Calculated properties

compound, space group, system, theory, result, experiment
double perovskite MgLa2GeO6, -, "+3% uniaxial deformation along [11-20], cell otherwise fixed", DFT-HSE06, "calculated lowest direct band-gap energy E_dir 6.052 eV; strain-induced change in total energy 9.144 meV atom⁻¹; uniaxial stress (+ tensile, − compressive) 8.117 GPa", -
wurtz-stannite Ag2CdSiS4, -, "+1.6% biaxial strain in (010), no Poisson relaxation", DFT-HSE06, calculated lowest direct band-gap energy E_dir 2.127 eV; strain-induced change in total energy 4.469 meV atom⁻¹; mean in-plane stress σ∥ (positive = tensile) 1.929 GPa, "unstrained Ag2CdSiS4 (Pmn21): band gap = 2.56 eV (powder, diffuse reflectance)"
orthorhombic Zn5S2Se2Te, Imm2, -, DFT-PBEsol, calculated lowest direct band-gap energy E_dir 1.062 eV, -
orthorhombic zinc metavanadate (ZnV2O6), Amm2, at 2 GPa, DFT-HSE06, calculated lowest direct band-gap energy E_dir 3.301 eV, "ZnV2O6 (C2/m) at ambient pressure: smallest direct gap = 2.6 eV (powder, diffuse reflectance)"
Ruddlesden-Popper Ba2ZrO4, I4/mmm, at 12 GPa, DFT-PBEsol, calculated lowest direct band-gap energy E_dir 3.134 eV, -
RbKBr2, Fm-3m, on the lattice of RbKCl2, SOGGA, calculated lowest direct band-gap energy E_dir 4.774 eV, -
CdZnS2, P-4m2, at 1.5 GPa, PBE0, calculated lowest direct band-gap energy E_dir 3.192 eV, -
orthorhombic ordered Cd0.25Zn0.75S, Amm2, -, DD-r²SCANH, calculated lowest direct band-gap energy E_dir 3.385 eV, "Cd0.25Zn0.75S (alloy, P63mc): band gap = 3.2 eV (film, optical absorption)"
rock-salt indium mononitride, Fm-3m, -, r²SCAN+rVV10, calculated lowest direct band-gap energy E_dir 1.307 eV, InN (P63mc): band gap = 0.7 eV (approximate)
Cs2PdCl4, P4/mmm, -, optB88-vdW, calculated lowest direct band-gap energy E_dir 1.706 eV, -
cubic strontium monoxide (SrO), F-43m, constrained to the BaO lattice, r²SCAN-L, calculated lowest direct band-gap energy E_dir 2.631 eV, "unstrained SrO (NaCl structure, Fm-3m): smallest direct gap = 5.79 eV (2 K, at X)"
Zn2STe, R3m, -, r²SCAN+D3(BJ), calculated lowest direct band-gap energy E_dir 0.776 eV, -
Ba2AsCl, R-3m, -, PBE0@PBE, calculated lowest direct band-gap energy E_dir 2.419 eV, -
orthorhombic ScY2N3, Immm, -, DFT-HSE06, calculated lowest direct band-gap energy E_dir 1.496 eV, -
orthorhombic Ga3BP4, Pmm2, -, HSE12s, calculated lowest direct band-gap energy E_dir 1.578 eV, -
HgZn2S3, R3m, -, DFT-HSE06, calculated lowest direct band-gap energy E_dir 1.852 eV, -